Simulation summary

CdHgZn<sub>2</sub>S<sub>4</sub> (P3m1), (0001)-plane biaxial strain: -1.2% by PBEsol0 → calculated smallest direct gap 2.156 eV
PbGeC<sub>2</sub> (P-4m2), uniaxially strained by -2% along [110] by HSE06@PBE → calculated smallest direct gap 1.097 eV
ScTaO<sub>4</sub> (P-4m2) by DFT-r2SCAN → calculated smallest direct gap 3.417 eV
ZrSi<sub>5</sub>N<sub>8</sub> (R-3m) by DFT-r2SCAN → calculated smallest direct gap 2.162 eV
K<sub>3</sub>As<sub>5</sub>O<sub>9</sub> (P31m) by BLYP → calculated smallest direct gap 3.123 eV
GaAlN<sub>2</sub> (Pmn2<sub>1</sub>), ε<sub>biax</sub> = +3% in the (100) plane, all other strains zero by PBE0@PBE → calculated smallest direct gap 4.282 eV
hexagonal BaH<sub>2</sub> by GW (G0W0 from PBE) → calculated smallest direct gap 4.182 eV
InAl<sub>2</sub>N<sub>3</sub> (Cc), (001)-plane biaxial strain: -0.75% by DFT-PBE → calculated smallest direct gap 2.183 eV
In<sub>7</sub>AlN<sub>8</sub> (Pm), (001)-plane biaxial strain: +1% by DFT-HSE06 → calculated smallest direct gap 1.016 eV
WMo<sub>2</sub>S<sub>6</sub> (Cm) by HSE06@PBE → calculated smallest direct gap 1.801 eV
M'-YTaO4 (P2/c) by DFT (LDA) → calculated smallest direct gap 4.279 eV; vs measured: YTaO4 (C2/c): optical gap 5.0 eV (single crystal, absorption edge from Tauc plots of polarized transmittance)
InGa<sub>3</sub>Se<sub>2</sub>S<sub>2</sub> (P3m1), (0001)-plane biaxial strain: +2% by HSE06@PBE → calculated smallest direct gap 1.228 eV
ZrSSe, sheet by LAK → calculated smallest direct gap 1.148 eV
WMoSeTe<sub>3</sub> (P3m1), (0001)-plane biaxial strain: -0.5% by rev-vdW-DF2 → calculated smallest direct gap 0.751 eV
WO<sub>3</sub> (Pm-3m), uniaxially strained by -3% along [001] by vdW-DF-cx → calculated smallest direct gap 1.523 eV; vs measured: unstrained WO3 (P21/c): smallest direct gap 3.5 eV (direct optical gap, photoelectrochemical)
NaSbO<sub>3</sub> (R-3), in the unit cell of NaBiO<sub>3</sub> by GLLB-SC → calculated smallest direct gap 4.428 eV; vs measured: unstrained NaSbO3 (ilmenite, R-3): band gap 3.6 eV